Task: estimate the r2SCAN result for InP₂O₂N₃ (Cm).
Answer: magnetization M 0.00 Bohr magnetons per atom

Task: estimate the SCAN result for TiRu₂OsAl₂ (P3̄m1).
Answer: average volume per atom 13.5 A^3/atom

Task: estimate the r2SCAN result for V13S27 (P-1).
Answer: maximum atomic magnetic moment μ_max 1.88 μ_B, magnetization 0.29 T, magnitude of the spin polarisation P at the Fermi energy 100 % and energy advantage of parallel spin alignment over the best alternative arrangement 14 meV per magnetic atom

Task: estimate the r2SCAN result for CdSnO2(OH)2 (Cm).
Answer: calculated bandgap energy 1.83 eV

Task: estimate the r2SCAN result for Mg₅Ga₂Se₈ (P2).
Answer: average volume per atom 26.0 A^3/atom

Task: estimate the r2SCAN result for Zr₇CuC₆ (R3̄).
Answer: D_calc 6.65 g/cc, atomization energy per atom 7.19 eV atom⁻¹ and DOS at the Fermi level 0.24 per eV per atom

Q: What does r2SCAN give for Sc₄Sb₂O (I4/mmm)?
A: The magnetization M is 0.00 Bohr magnetons per atom.

Task: estimate the r2SCAN result for Be₂P₂O₇ (beryllium pyrophosphate) (Pnma).
Answer: EST(h⁺) 0.94 eV, hole polaron level above the VBM 2.39 eV and STH level depth on oxygen 2.39 eV

Q: What does r2SCAN give for the (100) facet of InSbO₄ (indium antimonate) (I4₁md)?
A: The ionization energy is 7.51 eV.

Task: estimate the HSE06 result for Cu2CdSiS4 (I-42m).
Answer: average volume per atom 19.4 A^3/atom
In experiments on Cu2CdSiS4 (Pmn21), the volume is 19.24 Å³/atom (diffraction).

Task: estimate the r2SCAN result for ScZrC (Imma).
Answer: shear elastic modulus 64 GPa and E-modulus 161 GPa

Task: estimate the r2SCAN result for LiCa₂AlSi₂ (Pmc2₁).
Answer: enthalpy of formation -0.52 eV atom⁻¹

Task: estimate the r2SCAN result for γ-silicon nitride (Fd3̄m).
Answer: optical dielectric constant calculated with r2SCAN 4.90
Experiment gives Si3N4 (amorphous) an electronic permittivity of 4.2.

Task: estimate the r2SCAN result for Be₂SiC₂ (P4̄m2).
Answer: enthalpy of formation -0.05 eV atom⁻¹

Q: What does r2SCAN give for α-cristobalite silica?
A: The shear elastic modulus is 43 GPa and the E-modulus is 65 GPa.
In the lab, SiO2 (P41212) shows a shear modulus of 39.1 GPa (α-cristobalite, 298 K, isotropic average) and a Young's modulus of 65.2 GPa (Hill average of Brillouin-scattering elastic constants).

Task: estimate the r²SCAN+rVV10 result for SiH2S (Amm2).
Answer: average volume per atom 15.6 A^3/atom

Task: estimate the r²SCAN+U+rVV10 result for Cu2V2O7 (C2) (remark: the magnetic order is undecided).
Answer: maximum atomic magnetic moment μ_max 0.72 μ_B, magnetization 0.00 T and energy advantage of parallel spin alignment over the best alternative arrangement 0.0 meV per magnetic atom
Experimentally, Cu2V2O7 (Fdd2) has an ordered moment of 0.84 μB (for Cu, 5 K, neutron powder diffraction).

Task: estimate the r2SCAN result for LaCoGe₃ (I4mm).
Answer: shear elastic modulus 59 GPa and E-modulus 149 GPa

Q: What does r2SCAN give for Ni₇Pd₅ (C2/m)?
A: The D_calc is 10.32 g/cc, the signed distance to the hull of all other phases (positive above) is 68 meV atom⁻¹, the atomization energy per atom is 4.37 eV atom⁻¹ and the DOS at the Fermi level is 0.92 per eV per atom.

Q: What does r²SCAN+rVV10 give for Ca2ThF6 (P63/mmc)?
A: The D_calc is 5.48 g/cc, the signed distance to the hull of all other phases (positive above) is 132 meV atom⁻¹ and the atomization energy per atom is 5.75 eV atom⁻¹.

Q: What does r2SCAN give for KTi2W2N5 (R-3m)?
A: The shear elastic modulus is 149 GPa and the E-modulus is 370 GPa.

Q: What does r2SCAN give for Sr₉O₈S (P3̄m1)?
A: The magnetization M is 0.00 Bohr magnetons per atom.

Q: What does r2SCAN give for CsSrMnCrN₄ (P2₁)?
A: The shear elastic modulus is 28 GPa and the E-modulus is 74 GPa.

Task: estimate the r2SCAN result for the (100) surface of Pb2TiGeO6 (Fm-3m).
Answer: specific surface energy 0.80 J/m^2

Task: estimate the r2SCAN result for Ba₉Nb₁₀O₃₀ (P1̄).
Answer: equilibrium crystal shape (ECS) elongation 1.02, equilibrium morphology flatness 1, fraction of the Wulff shape covered by the predominant {hkl} family 20 %, mean specific surface energy of the Wulff polyhedron 1.26 J/m^2, formation energy ΔEf for a 5 nm crystallite -2.982 eV atom⁻¹ and ECS sphericity 0.93

Task: estimate the r²SCAN+rVV10 result for Rb4Mg2S5 (P1).
Answer: D_calc 2.75 g/cc, signed distance to the hull of all other phases (positive above) 50 meV atom⁻¹ and atomization energy per atom 3.38 eV atom⁻¹

Q: What does r2SCAN give for Ba₅SrPb₂Ti₃SnO₁₈ (Cm)?
A: The calculated Eg^dir is 1.44 eV.

Task: estimate the r2SCAN result for MnHf29N40 (Cm).
Answer: average volume per atom 13.0 A^3/atom

Q: What does r²SCAN+rVV10 give for CsIrGa₄Ge₂ (P4/mmm)?
A: The magnetization M is 0.00 Bohr magnetons per atom.

Q: What does HSEsol give for Rb3Ca2NbO6 (C2/m)?
A: The average volume per atom is 15.5 A^3/atom.

Task: estimate the r2SCAN result for the (01-12) surface of delafossite AgRhO2 (R-3m) (remark: on (01−12), next to O and Rh).
Answer: r2SCAN activation energy for dissociation of adsorbed H₂ 0.52 eV, r2SCAN transition-state energy for H₂ dissociation -0.13 eV and adsorption energy ΔE_ads of H₂ dissociated into neighboring fragments, calculated with r2SCAN -1.15 eV

Q: What does r2SCAN give for Y10HfN12 (Cm)?
A: The shear elastic modulus is 113 GPa and the E-modulus is 275 GPa.